First-principles data

Q: What does revPBE give for tetragonal strontium titanium oxide?
A: The calculated bandgap energy is 2.0 eV.
Experiment gives it a band gap of 3.26 eV (perovskite, single crystal, 3 K, optical absorption).

Q: What does PBE give for the (100) facet of barium bismuth antimonide Ba<sub>4</sub>BiSb in I4mm, no. 107 (10.7 Å film)?
A: The work function Φ is 2.2 eV.

Task: estimate the AM05 result for the platinum nickel palladium silicide Pt<sub>4</sub>NiPdSi<sub>3</sub> in Pm, no. 6.
Answer: cell volume per atom 14 Å^3/atom

Q: What does r2SCAN give for the (110) surface of Ru2PtNi in Pmmm (8.7 Å film)?
A: The average nearest-neighbor distance is 2.512 Å, the distance between the top and bottom atomic planes of the slab is 6.583 Å and the shortest nearest-neighbor distance is 2.406 Å.

Task: estimate the PBEsol result for the (100) surface of TaNbO5 in Pmn21 (3.8 Å film).
Answer: ionization potential (IP) 6.5 eV

Task: estimate the HSE06 result for a free-standing 2D crystal of CdCl<sub>2</sub> (cadmium(II) chloride).
Answer: ionization potential (IP) 8.9 eV

Task: estimate the PBEsol result for neutral antisite germanium on the sulfur sublattice in GeS (germanium monosulfide) in R3m, no. 160 (32-atom cell).
Answer: mean radial displacement of the defect's first coordination shell (positive outward) -0.045 Å and greatest distance moved by any host atom 0.093 Å

Task: estimate the PBE result for ordered Mg<sub>0.8</sub>Cd<sub>0.2</sub>O in R-3m, no. 166.
Answer: cell volume per atom 10 Å^3/atom

Q: What does LDA give for neutral antisite aluminum on the indium sublattice (site 1 of 2) in indium gallium aluminum antimonide In<sub>2</sub>Ga<sub>3</sub>AlSb<sub>6</sub> in P3m1, no. 156 (36-atom cell, from the pure elements)?
A: The energy of formation is -0.2 eV.

Q: What does rSCAN give for the (001) facet of gamma-lithium metaaluminate (9.4 Å film)?
A: The E<sub>vac</sub> − E<sub>CBM</sub> is 2.2 eV.

Q: What does WC give for a neutral Pd vacancy in Pt3PdSi4 in Pm (32-atom cell)?
A: The average DOS within approximately ±0.4 eV of the Fermi level is 0.250 states/eV per atom.

Task: estimate the PBE+D3(BJ) result for MoZrTeO<sub>8</sub> in P3m1, no. 156 (remark: doubtful).
Answer: m<sub>h</sub>* (harmonic average over directions) 4.870 mₑ

Q: What does r2SCAN give for the (001) surface of WNbSi4 in I41/amd (16.0 Å film)?
A: The work function Φ is 4.3 eV.

Q: What does PBE give for TiMoAl4 in P2/m?
A: The lattice constant a is 6.409 Å, the lattice parameter b is 3.908 Å, the lattice constant c is 7.830 Å, the mass per unit volume is 4.479 g/cc, the average nearest-neighbor distance is 2.664 Å and the ∠(a, c) of the conventional cell is 107.9 degrees.

Task: estimate the PBEsol+D3(BJ) result for a free-standing 2D crystal of HgCdPCl in R3m, no. 160 (1 layer) (remark: doubtful: it includes the strain energy of another functional's geometry).
Answer: ΔH<sub>f</sub> -0.1 eV atom⁻¹

Task: estimate the PET-MAD-S 1.6 (machine-learned potential) result for the (001) surface of ScAlN2 in I41/amd (6.3 Å film).
Answer: surface energy 1.7 J/m^2

Task: estimate the PET-MAD-S 1.6 (machine-learned potential) result for Bi substituting for Sn (next to 2 Au and 4 Cu) in AuCu3Sn4 in P2/m (1 in 16).
Answer: substitution energy 0.3 eV

Q: What does PBEsol give for the lanthanum yttrium nitride LaY<sub>3</sub>N<sub>4</sub> in Pm-3m, no. 221?
A: The cell volume per atom is 15 Å^3/atom.

Task: estimate the WC result for O substituting for B (site 3 of 3) in hP12-WB2 in P63/mmc (12.5% O).
Answer: average DOS within approximately ±0.4 eV of the Fermi level 0.342 states/eV per atom

Task: estimate the PET-OMat-S (machine-learned potential) result for a neutral Mg vacancy (site 2 of 2) in Mg2CdZn3S6 in P3m1 (36-atom cell, from the pure elements).
Answer: energy of formation 5.3 eV

Q: What does GLLB-SC give for the (11-20) surface of Ga2PAs in P3m1 (5.9 Å film)?
A: The calculated bandgap energy is 1.8 eV.
As measured, bulk GaP0.5As0.5 (alloy, F-43m) has a band gap of 2.05 eV.

Q: What does PBEsol give for the (110) facet of yttrium scandium nitride Y<sub>2</sub>Sc<sub>3</sub>N<sub>5</sub> in I4/mmm, no. 139 (9.3 Å film)?
A: The surface energy is 1.1 J/m^2.

Task: estimate the PET-OMat-S (machine-learned potential) result for intermetallic CoCu in P-6m2, no. 187.
Answer: cell volume per atom 11 Å^3/atom

Task: estimate the PBEsol result for the (001) facet of MnP-type iridium monosilicide (9.4 Å film).
Answer: work function Φ 4.8 eV
Measurements on IrSi (Pnma) find a work function of 5.08 eV (photoemission in UHV).